| Formula | Space group | System | Functional | Remark | net spin moment [Bohr magnetons per atom] | lab value |
|---|---|---|---|---|---|---|
| Mn<sub>2</sub>Ni<sub>3</sub>Pt<sub>3</sub> | Pmmm | - | PBEsol | - | 1.14 | - |
| GdTaO4 | P2/c | +4.5% biaxial strain in the (100) plane | PBEsol | - | 1.17 | unstrained GdTaO4 (C2/c): saturation moment per atom 1.147 μB (powder, saturating magnetisation at 2 K and 9 T) |
| CrPtSTe | R3m | - | vdW-DF-cx | - | 0.60 | - |
| AgV<sub>3</sub>Zn<sub>8</sub> | P4/mmm | - | LDA | - | 0.09 | - |
| Cl<sub>5</sub>Cr<sub>2</sub> | C2/c | - | HSE03 | - | 1.00 | - |
| FeHfO<sub>6</sub>Sr<sub>2</sub> | Fm-3m | (001) biaxial strain, ε = +1.6% | TPSS | - | 0.20 | - |
| LuNi5Sn | Pnma | - | PBE | - | 0.00 | - |
| cobalt dioxide | - | 2D sheet, in-plane uniaxial ε = +1.6%, ⊥ shortest lattice translation | LDA | doubtful: the smearing may have much effect on the result | 0.31 | - |
| Co<sub>3</sub>Fe<sub>2</sub>Ni<sub>3</sub> | P4mm | uniaxial [001] strain of -0.5% | PBEsol | - | 1.49 | - |
| rocksalt chromium mononitride | Fm-3m | - | PBE | not the ground state | 1.23 | - |
| La2Fe3C6 | Cmmm | - | PBE | - | 0.19 | - |
| Cu<sub>2</sub>Ru | Fm-3m | cell parameters taken from CoCu<sub>2</sub> | r2SCAN | - | 0.62 | - |